ZrCu6Si2 (P4/mmm) by HSE06 hybrid DFT => calculated bandgap 0.00 eV
K2SiTe4Zn (I-42m, no. 121) by HSE06 hybrid DFT => calculated bandgap 1.61 eV
O24Pb7SrTi4Zr4 (Fmm2, no. 42) by r²SCANh => calculated bandgap 3.34 eV
BaTaO2N (barium tantalum oxynitride) (P4/mmm, no. 123) by HSE06 hybrid DFT => calculated bandgap 1.54 eV [measured: BaTaO2N (alloy, Pm-3m): band gap 1.87 eV (diffuse reflectance)]
BaCuSn3 (I4mm) by r²SCAN+rVV10 => calculated bandgap 0.00 eV
B2 scandium antimonide by r2SCAN meta-GGA => calculated bandgap 0.00 eV
La24Ti11SnO60 (lanthanum titanium tin oxide) (Pm, no. 6) by HSE06 hybrid DFT => calculated bandgap 5.14 eV
As3Be2PSi2 (C2, no. 5) by HSE06 hybrid DFT => calculated bandgap 1.60 eV
CaGeI4 (C2/m, no. 12) by HSE06+D3 => calculated bandgap 2.97 eV
Al4SnC4 (P63mc) by HSE06 hybrid DFT => calculated bandgap 1.45 eV
Bi7Ta3O18 (bismuth tantalum oxide) (P1, no. 1) by G0W0 with spin-orbit coupling => calculated bandgap 3.67 eV
Sr7Mg16HgO24 (strontium magnesium mercury oxide) (Fmmm, no. 69), non-spin-polarized by PBE0 => calculated bandgap 3.84 eV
CaSSeZn (P3m1, no. 156) by HSE06 hybrid DFT => calculated bandgap 2.60 eV
RbAlO2 (Fd-3m) by HSE06 hybrid DFT => calculated bandgap 5.09 eV
TlPaO3 (thallium protactinium oxide) (Pm-3m, no. 221) by HSE06 hybrid DFT => calculated bandgap 4.13 eV
CuZn7Ni8O16 (C2/m) by HSE06 hybrid DFT => calculated bandgap 2.94 eV
K2AgNbS4 (potassium silver niobium sulfide) (Fddd, no. 70) by DD-RSH-CAM with spin-orbit coupling => calculated bandgap 4.04 eV
InSbSe (C2/m, no. 12) by G0W0 with spin-orbit coupling => calculated bandgap 1.60 eV
Zn2SiS4 (I-42m) by DD-RSH-CAM with spin-orbit coupling => calculated bandgap 4.88 eV
CrTaO4 (chromium tantalate) (Cmmm, no. 65) by HSE06 hybrid DFT => calculated bandgap 2.69 eV [measured: CrTaO4 (alloy, P42/mnm): band gap 2.82 eV (UV-vis diffuse reflectance)]
intermetallic MnNi4 (Cmmm, no. 65) by r2SCAN meta-GGA => calculated bandgap 0.00 eV
Fe38O39 (iron oxide) (P-1, no. 2) by r²SCAN+U => calculated bandgap 1.15 eV
PaV3O6 (protactinium vanadium oxide) (R3, no. 146) by HSE06 hybrid DFT => calculated bandgap 1.87 eV
hexagonal GaO3Y (P63cm, no. 185) by HSE06 hybrid DFT => calculated bandgap 4.76 eV
Ga2SiTe (I-42d, no. 122) by HSEsol => calculated bandgap 1.33 eV
β-lithium phosphate (Pmn21, no. 31) by HSE06 hybrid DFT => calculated bandgap 7.99 eV [measured: Li3PO4 (γ, Pnma): band gap 8.0 eV (single crystal)]
Mg5SeTe4 (P3m1, no. 156) by r²SCAN+rVV10 => calculated bandgap 2.43 eV
Ag3AsS4 (I-42m) by HSE06 hybrid DFT => calculated bandgap 1.51 eV
Mg3ZnTe4 (magnesium zinc telluride) (I-42m, no. 121) by DD-r²SCANH with spin-orbit coupling => calculated bandgap 3.29 eV
SrBi2Te4 (strontium bismuth telluride) (R-3m, no. 166) by HSE06+D3 => calculated bandgap 0.96 eV
Ga2SSi (P-4m2, no. 115) by DD-RSH-CAM with spin-orbit coupling => calculated bandgap 1.07 eV
Na3PtIn3O8 (sodium platinum indium oxide) (C2/m, no. 12) by HSE06 hybrid DFT => calculated bandgap 3.01 eV